DFT results

r2SCAN run on monoclinic Ba₂SrIrO₆ (C2/m) finished: net magnetic moment = 0.00 μB per atom
r2SCAN+U run on monoclinic Mn₂WO₅ (Cc) finished: net magnetic moment = 0.00 μB per atom
r2SCAN+rVV10 run on In2V2Te5 (P63mc) finished: net magnetic moment = 0.44 μB per atom
r2SCAN run on cubic SrO₂ (P4₃32) finished: net magnetic moment = 0.00 μB per atom
r2SCAN run on triclinic GeNbO₄ (P-1) finished: net magnetic moment = 0.00 μB per atom
r2SCAN run on triclinic Ca₂Fe₃IrGe₄ (P1) finished: net magnetic moment = 0.00 μB per atom
r2SCAN run on rhombohedral Y₂O₃ (R3) finished: net magnetic moment = 0.00 μB per atom
r2SCAN+rVV10 run on triclinic RhC₂O₅ (P1) (remark: the magnetic order is undecided) finished: net magnetic moment = 0.04 μB per atom
r2SCAN run on cubic Hf₃FeCo₂N (F-43m) finished: net magnetic moment = 0.69 μB per atom
r2SCAN+rVV10 run on LuAg3Br6 (P2/c) finished: net magnetic moment = 0.00 μB per atom
r2SCAN run on tetragonal Mn₆Fe (I4/mmm) finished: net magnetic moment = 0.00 μB per atom
r2SCAN run on orthorhombic FeO₂ (Pbcn) finished: net magnetic moment = 0.00 μB per atom
r2SCAN run on hexagonal MgSe (P-62m) finished: net magnetic moment = 0.00 μB per atom
r2SCAN run on hexagonal Fe₃Ru₃Ag (P6/mmm) finished: net magnetic moment = 0.00 μB per atom
r2SCAN run on monoclinic SrNb₂O₄ (P2₁/c) finished: net magnetic moment = 0.00 μB per atom
r2SCAN run on Ca2TaTe4 (Cm) (remark: the magnetic order is undecided) finished: net magnetic moment = 0.01 μB per atom
r2SCAN+U run on orthorhombic SrFe₅OsO₁₁ (Pnma) finished: net magnetic moment = 0.67 μB per atom
r2SCAN+U run on monoclinic Sr₃NiO₅ (C2/m) (remark: the magnetic order is undecided) finished: net magnetic moment = 0.00 μB per atom
r2SCAN run on tetragonal SrGaO (P4/nmm) finished: net magnetic moment = 0.00 μB per atom
r2SCAN run on ScAlO3 perovskite (Pnma) finished: net magnetic moment = 0.00 μB per atom
r2SCAN+rVV10 run on trigonal CuMoS₂ (P-3) finished: net magnetic moment = 0.00 μB per atom
r2SCAN run on Ca2PtHgAs2 (Pmmn) finished: net magnetic moment = 0.00 μB per atom
r2SCAN run on orthorhombic Ti₅Si₄ (Pnma) finished: net magnetic moment = 0.00 μB per atom
r2SCAN+rVV10 run on La2WO6 (Pbca) finished: net magnetic moment = 0.00 μB per atom
r2SCAN+U run on tetragonal DyNiPtO₄ (P4/mmm) (remark: 4f moments left out) finished: net magnetic moment = 0.05 μB per atom
HSE06 run on trigonal Li₂CoO₂ (P-3m1) (remark: the magnetic order is undecided) finished: net magnetic moment = 0.00 μB per atom
r2SCAN+rVV10 run on trigonal Sb₃Te₇ (P-3m1) finished: net magnetic moment = 0.00 μB per atom
r2SCAN run on trigonal Fe₆Co₂Al (P-3m1) finished: net magnetic moment = 2.05 μB per atom
r2SCAN+U run on orthorhombic FeGaO₃ (Pna2₁) finished: net magnetic moment = 0.00 μB per atom [observed: saturation moment per atom = 0.09 μB (orthorhombic Pc2_1n, ceramic, 5 K, vibrating sample magnetometry)]
r2SCAN run on tetragonal BaO (P4₂/mmc) finished: net magnetic moment = 0.00 μB per atom
r2SCAN+rVV10 run on orthorhombic CaAgAs (Pnma) finished: net magnetic moment = 0.00 μB per atom
r2SCAN run on half-Heusler MgNiBi (F-43m) finished: net magnetic moment = 0.00 μB per atom